Calculated properties

Calculations on AlB₃N₃P (Cm) (-1% uniaxial strain along [001]) with PBE+D3(BJ) yield a density of states within about 0.4 eV of the Fermi level of 0.112 states/eV per atom.

With PBEsol, we obtain for ZrTiCo₂Si₄ (Pm) (+2% biaxial strain in the (100) plane) a density of states within about 0.2 eV of the Fermi level of 0.527 states/eV per atom, an energy relative to the unstrained cell of 10.24 meV/atom and a mean in-plane stress, positive in tension of 6.046 GPa.

Calculations on Ti7C2N5 (C2/m) (C2/m order with 48% unlike pairs) with PBE yield a density of states within about 0.4 eV of the Fermi level of 0.359 states/eV per atom and an energy relative to the C2/m order with 52% unlike pairs of 3.100 meV/atom.

Calculations on ScGaN2 (P4/mmm) with PBEsol yield a volume of 10 Å³ per atom.

With HSE06, we obtain for AlTaO₄ (P4̄m2) a calculated smallest direct gap of 4.551 eV.

Calculations on Ge₂Sb₂Se₅ (Cm) (+1.6% biaxial strain in the (010) plane) with r2SCAN yield a volume of 27 Å³ per atom.

With SevenNet-l3i5 (machine-learned potential), we obtain for Ti₆GaSn (P6̄m2) a volume of 17 Å³ per atom.

With PBEsol, we obtain for L12 Ni₃Si (at 5 GPa) (remark: doubtful) a density of states within about 0.2 eV of the Fermi level of 0.439 states/eV per atom.

Calculations on Li₇TaO₆ (R3) (+1% biaxial strain in the (0001) plane) with PBE yield a strain normal to the (0001) plane of -0.686 %.

In experiments on unstrained ScAlO3 (Pnma), the volume is 9.30 Å³/atom (293 K, diffraction). With rigid-ion Morse (force field), we obtain for ScAlO3 (Cm) (-0.8% uniaxial strain along [100]) a volume of 11 Å³ per atom.

With PET-OMat-S (machine-learned potential), we obtain for HfZrNbN₃ (Imm2) a bulk modulus of 258 GPa.

With LAK, we obtain for CoPdGe (P4/nmm) a calculated band gap of 0.0 eV.